HfPd2O6 (P-31m) by LDA => effective mass of electrons 0.56 m_e
LiCaH3 (#221) by PBEsol+D3(BJ) => ΔEf -0.63 eV per atom
Zr4NbC4 (#87) by LDA (VWN) => D(E) averaged from about 0.2 eV below to about 0.2 eV above EF 0.474 states/eV per atom
SnCd5SeTe5 (#8) by r²SCAN => density 6.938 g/cm3, average nearest-neighbor distance 2.976 Å, lattice constant a 22.23 Å, unit cell dimension b 4.295 Å, lattice parameter c 7.434 Å, conventional unit cell angle β 109.5 deg
Nb3Al (P4/mmm) by PBEsol => compression modulus 168 GPa; vs experiment: Nb3Al (Pm-3n): bulk modulus = 177 GPa (powder)
In2SnF6 (#12) by r²SCAN => effective mass of electrons 0.53 m_e
ordered In0.625Ga0.375Se0.875S0.125 (#156), +2.4% biaxial strain in the (0001) plane, other dimensions held by GW (G0W0@PBEsol) (remark: doubtful: a single step from semilocal orbitals may not be sound here) => calculated bandgap energy 0.80 eV
SiO2 (I41/amd) by PBEsol (remark: without LO-TO splitting) => highest Γ-point phonon frequency 1233 cm^-1; vs experiment: SiO2 (P42/mnm): highest zone-centre phonon = 966.2 cm⁻¹ (Raman)
Sc3VN4 (#13) by MACE-MPA-0 (machine-learned potential) => minimum optical phonon frequency ω_min at the Γ point (imaginary modes negative) 101.1 cm^-1
MgCdHgSe3 (#20) by PBEsol+D3(BJ) (remark: doubtful: this method may have relaxed the cell to another structure than the given one) => volume 26.5 Å³/atom
AgCuHgGeTe4 (#82) by PET-OMAD-S (machine-learned potential) => compression modulus 48 GPa
InGaZnO4 (#160), -1.5% biaxial strain in the (11-20) plane by PBEsol => volume 11.6 Å³/atom
MnFeCo2Pt6 (#11) by HISS (remark: not the ground state) => D(E) averaged from about 0.4 eV below to about 0.4 eV above EF 0.317 states/eV per atom, spin polarisation in the vicinity of the Fermi level -13.07 %, maximum spin magnetic moment on a single atom 4.360 Bohr magnetons
LuSbO3 (#160) by PBEsol => static k value 9.1
TaPd6Zn (#123), at 3 GPa by r²SCAN+SOC => volume 14.7 Å³/atom
PdNiCuSb (#47) by HSE06 => volume 14.4 Å³/atom
WO3 (#182), on the lattice of TeO3 by HSE06 => strong-absorption onset (α = 10 μm⁻¹) 3.282 eV, reflectance at 589 nm 23.51 %, optical constant n at 589 nm 2.882, optical extinction coefficient at a wavelength of 589 nm 0.000, optical constant n at 193 nm 1.602, optical extinction coefficient at a wavelength of 193 nm 2.312; vs experiment: unstrained WO3 (P21/c): refractive index = 2.5 (single crystal, 298 K, mean of principal indices, modified Chaulnes method)
MnFe2In (P4/mmm) by PET-OMat-S (machine-learned potential) => volume 14.2 Å³/atom
HfS2 (#194) by r²SCAN+D3(BJ) => strong-absorption onset (α = 10 μm⁻¹) 1.718 eV, reflectance at 589 nm 31.61 %, optical constant n at 589 nm 3.258, optical extinction coefficient at a wavelength of 589 nm 0.961, optical constant n at 193 nm 2.523, optical extinction coefficient at a wavelength of 193 nm 1.654; vs experiment: HfS2 (P-3m1): refractive index = 2.49
AgGaSe2 (P42/m) by rSCAN => ΔEf -0.46 eV per atom; vs experiment: AgGaSe2 (I-42d): formation enthalpy = -239.4 kJ/mol (298 K, EMF)
HfMnCoPt (#47), -1% biaxial strain in the (001) plane by PBEsol+DMFT => largest screened d-shell local moment in the paramagnetic phase 3.189 Bohr magnetons, instantaneous d-shell moment (maximum over sites) 3.414 Bohr magnetons
Pt3Au (Pm-3m) by r²SCAN => D(E) averaged from about 0.2 eV below to about 0.2 eV above EF 0.964 states/eV per atom, mean Fermi velocity ⟨vF⟩ 4.306 10⁵ m/s
TiTaRe3 (#42), -2.4% biaxial strain in the (001) plane by r²SCAN => volume 15.0 Å³/atom
YFe2GeP (#107), +2.4% uniaxial strain along [110] by LDA => D(E) averaged from about 0.2 eV below to about 0.2 eV above EF 0.540 states/eV per atom